First-principles data

At the r²SCAN+D3(BJ)-ATM level, TaAsP (P-1) shows a cell volume per atom of 16.9 Å³/atom.
According to r2SCAN, intermetallic W2IrRh (Cmmm) has a cell volume per atom of 14.8 Å³/atom.
At the HSE06+D3(BJ) level, ScSbSe3 (P21/m) shows a cell volume per atom of 24.8 Å³/atom.
According to PBEsol, Ba2AuSi (R3m) has a cell volume per atom of 37.1 Å³/atom.
At the r2SCAN level, InTaSe4 (indium tantalum selenide) (P2/c) shows a cell volume per atom of 25.0 Å³/atom.
As measured, ZnSiO3 (C2/c) has a volume of 11.05 Å³/atom (diffraction). According to LDA, ilmenite-type ZnSiO3 has a cell volume per atom of 8.7 Å³/atom.
According to PBEsol, GeC (R3m) has a cell volume per atom of 11.9 Å³/atom.
According to PET-MAD-S 1.6 (machine-learned potential), La4Sc2O9 (lanthanum scandium oxide) (Cm) has a cell volume per atom of 16.0 Å³/atom.
According to PET-OMat-S (machine-learned potential), Y2GeS (R-3m) has a cell volume per atom of 23.5 Å³/atom.
At the EAM (force field) level, intermetallic Ag5Al (P4/mmm) (P = 3 GPa) shows a cell volume per atom of 16.5 Å³/atom.
When CO2 (Pa-3) is measured, the volume is 14.82 Å³/atom (150 K, diffraction). At the r2SCAN level, CO2 (C2221) shows a cell volume per atom of 7.8 Å³/atom.
At the r2SCAN level, CsAsN2 (Fd-3m) (remark: doubtful: two programs disagree under PBEsol) shows a cell volume per atom of 16.7 Å³/atom.
According to HSE06, intermetallic TaPt (Pmma) has a cell volume per atom of 16.1 Å³/atom.
According to HSE12s, intermetallic Ti3MoCuNi (I4/mmm) ((110)-plane biaxial strain: +2%) has a cell volume per atom of 14.8 Å³/atom.
According to AM05, Ga2Se5 (gallium selenide) (I4/m) has a cell volume per atom of 24.9 Å³/atom.
According to LDA, CsK2LaI6 (R3) has a cell volume per atom of 46.8 Å³/atom.